Simulation summary

[vdW-DF2] Ni3PtSi4Zr2 (P-4m2): energy of formation = -0.56 eV/atom
[HSE06 hybrid DFT] wurtzite indium antimonide: computed smallest direct gap = 0.297 eV; vs experiment: InSb (ZnS type, F-43m): band gap = 0.17 eV (298 K)
[PET-OMAD-S (machine-learned potential)] K2TeI2Br2 (Pmmn): energy of formation = -1.11 eV/atom
[r2SCAN meta-GGA] In3Rh (P42/mnm), under biaxial strain of +1.5% in the (110) plane: volume = 22.7 Å³/atom
[PBEsol+SOC] PrAg2In (Fm-3m) (remark: not the ground state): net moment = 0.53 μB/atom
[rVV10] HfReSe3Te (P3m1): density of states within about 0.2 eV of the Fermi level = 0.566 states/eV per atom, spin polarisation near the Fermi level = 59.93 %, shear modulus (Hill average) = 21.52 GPa, Young's modulus (Hill average) = 54.16 GPa, elastic constant C11 = 94.62 GPa, elastic constant C12 = 31.11 GPa
[HSE06 hybrid DFT] Pd2AuSn (P4/mmm): volume = 16.9 Å³/atom
[LDA+SOC] C5Si6Sn (P3m1), at 1.5 gigapascals: density of states within about 0.4 eV of the Fermi level = 0.249 states/eV per atom
[PBEsol+SOC] Au3V (P63/mmc): net moment = 0.00 μB/atom
[HSE06 hybrid DFT] Se4V5 (I4/m): computed band gap = 0.00 eV
[MS0] AuCd-type MoPt, +1% [100] uniaxial strain: volume = 14.9 Å³/atom
[DFT-LDA] Ni2In-type calcium hydride, starting from the Cmcm structure: volume = 10.3 Å³/atom; vs experiment: CaH2 (Pnma): volume = 12.23 Å³/atom (293 K, diffraction)
[HSE06 hybrid DFT] Ba4Ga2GeIr4Si (I4mm): computed band gap = 0.00 eV
[r2SCAN50] Cs2InCrCl6 (Fm-3m), on the lattice of Cs2InCrBr6: computed band gap = 5.56 eV
[MACE-MPA-0 (machine-learned potential)] GaMgO4V (Imma): lowest optical phonon at the zone centre (negative if imaginary) = 177.6 cm⁻¹
[rVV10] C3H9ClSn (P21/m), at 1 gigapascals (remark: doubtful): hole mass (harmonic mean over directions) = 2.415 m_e